Formula & Space group & Case & Method & Remark & Result & observed \\
\hline
SrCaOsH6 & F-43m & - & PBEsol & - & Poisson's ratio (Voigt–Reuss–Hill average) 0.242; aggregate compressional wave velocity V$_{P}$ 4.449 km s⁻¹; transverse sound velocity v$_{t}$ of the polycrystalline aggregate 2.595 km s⁻¹; Debye temperature (elastic) 384.1 K & - \\
cubic K$_{2}$ZrTaO$_{6}$ & Fm-3m, #225 & - & PBEsol & - & Poisson's ratio (Voigt–Reuss–Hill average) 0.263; aggregate compressional wave velocity V$_{P}$ 7.307 km s⁻¹; transverse sound velocity v$_{t}$ of the polycrystalline aggregate 4.145 km s⁻¹; Debye temperature (elastic) 575.5 K & - \\
tetragonal MnPb$_{2}$ & I4/mcm, #140 & - & PBEsol & not the ground state & Poisson's ratio (Voigt–Reuss–Hill average) 0.256; aggregate compressional wave velocity V$_{P}$ 2.635 km s⁻¹; transverse sound velocity v$_{t}$ of the polycrystalline aggregate 1.509 km s⁻¹; Debye temperature (elastic) 177.1 K & - \\
cubic CaB$_{6}$ & Pm-3m, #221 & - & HSE06 & - & Poisson's ratio (Voigt–Reuss–Hill average) 0.254; aggregate compressional wave velocity V$_{P}$ 10.62 km s⁻¹; transverse sound velocity v$_{t}$ of the polycrystalline aggregate 6.095 km s⁻¹; Debye temperature (elastic) 932.5 K & Debye temperature 700 K (diffraction, x-ray) \\
Ba4AsSe3 & Pm-3m & - & WC & - & Poisson's ratio (Voigt–Reuss–Hill average) 0.286; aggregate compressional wave velocity V$_{P}$ 3.597 km s⁻¹; transverse sound velocity v$_{t}$ of the polycrystalline aggregate 1.970 km s⁻¹; Debye temperature (elastic) 199.2 K & - \\
CdO & Fm-3m & - & r2SCAN+D3(BJ) & doubtful: two programs disagree under rev-vdW-DF2 & Poisson's ratio (Voigt–Reuss–Hill average) 0.340 & - \\
cubic SiF$_{4}$ & I-43m, #217 & - & vdW-DF2 & - & Poisson's ratio (Voigt–Reuss–Hill average) 0.317 & - \\
cubic SnS$_{2}$ & Fd-3m, #227 & - & r2SCAN & - & Poisson's ratio (Voigt–Reuss–Hill average) 0.230; aggregate compressional wave velocity V$_{P}$ 4.457 km s⁻¹; transverse sound velocity v$_{t}$ of the polycrystalline aggregate 2.641 km s⁻¹; Debye temperature (elastic) 303.4 K & - \\
auricupride (Cu$_{3}$Au) & - & - & optB86b-vdW & - & Poisson's ratio (Voigt–Reuss–Hill average) 0.353; aggregate compressional wave velocity V$_{P}$ 4.251 km s⁻¹; transverse sound velocity v$_{t}$ of the polycrystalline aggregate 2.026 km s⁻¹; Debye temperature (elastic) 287.2 K & Debye temperature 285 K (calorimetric, low-temperature limit) \\
cubic NbCo$_{4}$Al & F-43m, #216 & - & PBEsol & - & Poisson's ratio (Voigt–Reuss–Hill average) 0.316; aggregate compressional wave velocity V$_{P}$ 6.712 km s⁻¹; transverse sound velocity v$_{t}$ of the polycrystalline aggregate 3.482 km s⁻¹; Debye temperature (elastic) 510.1 K & - \\
KB6 & Pm-3m & - & r2SCAN & - & Poisson's ratio (Voigt–Reuss–Hill average) 0.179; aggregate compressional wave velocity V$_{P}$ 11.24 km s⁻¹; transverse sound velocity v$_{t}$ of the polycrystalline aggregate 7.030 km s⁻¹; Debye temperature (elastic) 1047 K & - \\
NbV4Ni & F-43m & - & PBEsol & - & Poisson's ratio (Voigt–Reuss–Hill average) 0.358; aggregate compressional wave velocity V$_{P}$ 6.013 km s⁻¹; transverse sound velocity v$_{t}$ of the polycrystalline aggregate 2.830 km s⁻¹; Debye temperature (elastic) 396.7 K & - \\
cubic Rb$_{2}$MgCdF$_{6}$ & Fm-3m, #225 & - & vdW-DF-cx & - & Poisson's ratio (Voigt–Reuss–Hill average) 0.264; aggregate compressional wave velocity V$_{P}$ 4.916 km s⁻¹; transverse sound velocity v$_{t}$ of the polycrystalline aggregate 2.783 km s⁻¹; Debye temperature (elastic) 369.2 K & - \\
rock-salt InAs & Fm-3m, #225 & - & LDA & - & Poisson's ratio (Voigt–Reuss–Hill average) 0.319; aggregate compressional wave velocity V$_{P}$ 4.077 km s⁻¹; transverse sound velocity v$_{t}$ of the polycrystalline aggregate 2.103 km s⁻¹; Debye temperature (elastic) 249.6 K & InAs (F-43m): Poisson's ratio 0.282 (isotropic average of measured elastic constants), longitudinal speed of sound 4.2 km/s, transverse speed of sound 2.35 km/s, Debye temperature 249 K (bulk value) \\
Cs2KIrO6 & Fm-3m & - & LDA & - & Poisson's ratio (Voigt–Reuss–Hill average) 0.294; aggregate compressional wave velocity V$_{P}$ 3.967 km s⁻¹; transverse sound velocity v$_{t}$ of the polycrystalline aggregate 2.143 km s⁻¹; Debye temperature (elastic) 279.3 K & - \\
Al3BAs4 & Cm & on the lattice of Ga3BAs4 & r2SCAN & doubtful: two programs disagree under PBEsol & Poisson's ratio (Voigt–Reuss–Hill average) 0.244 & - \\